DFT results

Within HSE03, ordered Sc<sub>0.5</sub>In<sub>0.5</sub>N (R-3m, No. 166) (+1.6% biaxial strain in the (0001) plane, other dimensions held) is found to have a calculated E<sub>g</sub> of 2.93 eV. Cu<sub>4</sub>CdZnSn<sub>2</sub>S<sub>8</sub> (P-42m, No. 111) (-1% biaxial strain in the (001) plane) was studied in DFT-HSE06, where its calculated E<sub>g</sub> equals 1.16 eV. Within DFT-PBE, Li<sub>2</sub>O<sub>3</sub> (Pn-3m, No. 224) is found to have a calculated E<sub>g</sub> of 0.00 eV. cubic Cs<sub>2</sub>NaFeF<sub>6</sub> (Fm-3m, No. 225) was studied in DFT-PBE, where its calculated E<sub>g</sub> equals 1.64 eV. Within DFT-PBEsol, polar orthorhombic zirconium oxide is found to have a calculated E<sub>g</sub> of 3.84 eV. As measured, ZrO2 (P21/c) has a band gap of 5.5 eV. Within PBE+D3(BJ), Zn<sub>4</sub>Sn<sub>2</sub>SiGeO<sub>12</sub> (R3, No. 146) (at 10 GPa) is found to have a calculated E<sub>g</sub> of 1.90 eV. MnCl2 (C2/m) (+4.5% shear strain between [010] and [100]) was studied in PBE0, where its calculated E<sub>g</sub> equals 5.59 eV. Within DFT-PBE, ZrCo6Ge6 (P6/mmm) is found to have a calculated E<sub>g</sub> of 0.00 eV. Mo3SnS8 (P-6m2) was studied in DFT (LDA), where its calculated E<sub>g</sub> equals 0.00 eV. Within DFT-HSE06, InGa<sub>2</sub>As<sub>3</sub> (P6<sub>3</sub>mc, No. 186) is found to have a calculated E<sub>g</sub> of 0.39 eV. Within DFT-r2SCAN, SnCSi<sub>2</sub>Te<sub>8</sub> (P3m1, No. 156) is found to have a calculated E<sub>g</sub> of 0.00 eV. Within DFT-r2SCAN, Co<sub>3</sub>Ag<sub>3</sub>Sb<sub>2</sub> (P4mm, No. 99) is found to have a calculated E<sub>g</sub> of 0.00 eV. WMoS<sub>3</sub>Se (P3m1, No. 156) was studied in GW (G0W0 from PBE), where its calculated E<sub>g</sub> equals 1.22 eV. BaSrHfZrO<sub>6</sub> (P4/nmm, No. 129) (+4.5% shear strain between [001] and [110]) was studied in PBE0@PBE, where its calculated E<sub>g</sub> equals 5.78 eV. Within LDA (VWN), ordered LiCl<sub>0.5</sub>I<sub>0.5</sub> (P3m1, No. 156) is found to have a calculated E<sub>g</sub> of 3.67 eV. Within PBE+D3(BJ), demicheleite-(Br) (bismuth sulfide bromide) (+2.25% uniaxial strain along [010], other dimensions held) is found to have a calculated E<sub>g</sub> of 1.84 eV. In the lab, unstrained BiSBr (Pnma) shows a band gap of 1.95 eV (experimental value quoted from Springer Materials).